| Crystal | Space group | System | Method | Remark | Result | expt. |
|---|---|---|---|---|---|---|
| TiCrCN | P4/mmm, #123 | -3% uniaxial strain along [100] | GGA-PBEsol | not the ground state | net moment 0.47 μB per atom | - |
| HfRu3 | Pm-3m | - | PET-OMat-S (machine-learned potential) | - | volume 15.3 Å³ per atom | - |
| NiCo2Fe3 | P2/m, #10 | - | MEAM (force field) | - | shear modulus (Hill average) 65.86 GPa; Young's modulus (Hill average) 178.3 GPa; Poisson's ratio (Hill average) 0.354; longitudinal speed of sound in a polycrystal 5.954 km/s; transverse speed of sound in a polycrystal 2.832 km/s; elastic Debye temperature 419.0 K | - |
| Zr2SrBaO6 | Fm-3m, #225 | - | GGA-PBEsol | - | Poisson's ratio (Hill average) 0.254; longitudinal speed of sound in a polycrystal 7.088 km/s; transverse speed of sound in a polycrystal 4.070 km/s; elastic Debye temperature 553.7 K | - |
| Ti2ZrHfO8 | Pm, #6 | -0.75% uniaxial strain along [010] | GGA-PBEsol | - | energy relative to the unstrained cell 0.273 meV/atom; uniaxial stress, positive in tension -0.584 GPa | - |
| lead zirconate | P4mm, #99 | +1% biaxial strain in the (001) plane | PW91 | - | hole mass (harmonic mean over directions) 0.608 m_e | - |
| GeCr2SiTe6 | R3, #146 | - | DFT-LDA | - | largest spin moment on one atom 3.420 μB | - |
| niobium diselenide | - | freestanding sheet, on the lattice of NbS2 | GGA-PBEsol | without LO-TO splitting | top optical phonon 318 cm⁻¹ | - |
| NbPb2ScO6 | Amm2, #38 | - | GGA-PBEsol | - | computed band gap 2.76 eV | NbPb2ScO6 (alloy, Pm-3m): band gap 3.2 eV (optical absorption edge) |
| In3GaS4 | - | sheet | GGA-PBEsol | - | mean electron mass 0.24 electron masses | - |
| HfSiGe2 | P-4m2, #115 | - | DFT-LDA | - | density of states within about 0.2 eV of the Fermi level 0.558 states/eV per atom; mean Fermi velocity 3.111 10⁵ m/s | - |
| PZT 50/50 | Amm2, #38 | +2% uniaxial strain along [100], other dimensions held | GGA-PBE | - | computed smallest direct gap 2.204 eV | - |
| ordered MoS1.5Se0.5 | P3m1, #156 | - | HSE06@PBE | - | computed smallest direct gap 1.878 eV | - |
| samarium monosulfide | Fm-3m, #225 | -1% uniaxial strain along [110] | PET-OMat-S (machine-learned potential) | - | volume 22.7 Å³ per atom | unstrained SmS (Fm-3m): volume 23.15 Å³/atom (diffraction) |
| AlIn2P2As | I-4m2, #119 | - | DFT-LDA | - | hole mass (harmonic mean over directions) 0.153 m_e; shear modulus (Hill average) 35.40 GPa; Young's modulus (Hill average) 91.31 GPa; elastic constant C11 128.7 GPa; elastic constant C12 33.84 GPa | - |
| delafossite ScCuO2 | R-3m | - | r2SCAN+D3(BJ) | - | static permittivity 12.2 | - |
| Pb5Si3C4 | Pm, #6 | - | PET-OMat-S (machine-learned potential) | - | bulk modulus 36 GPa | - |
| Ge3S2Te3Se | - | sheet, on the lattice of Sn3S2Te3Se | GGA-PBEsol | - | mean distance to the nearest neighbour 2.435 Å; height between the outermost atoms 3.280 Å; mean distance from the Ge site to its 6 nearest neighbours 2.742 Å | - |
| TiSSe | - | sheet | GGA-PBEsol | doubtful | work function 5.50 eV | - |
| InCo6BiN2 | P4/mmm, #123 | - | r²SCAN | - | density of states within about 0.2 eV of the Fermi level 0.545 states/eV per atom; spin polarisation near the Fermi level -61.10 %; largest spin moment on one atom 1.218 μB | - |
| ilmenite NiTiO3 | R-3 | - | r²SCAN | - | largest spin moment on one atom 1.670 μB | ordered moment 2.25 μB (ilmenite, for Ni) |
| CoVGe | P63/mmc, #194 | - | GGA-PBEsol | - | energy of formation -0.36 eV per atom | - |
| Cs3Cl2Br | Immm, #71 | -2.4% uniaxial strain along [100] | vdW-DF-cx | - | mean electron mass 0.39 electron masses | - |
| Al2CuRuNi2 | P-4m2, #115 | at 10 GPa | GGA-PBEsol | - | change in volume -6.091 % | - |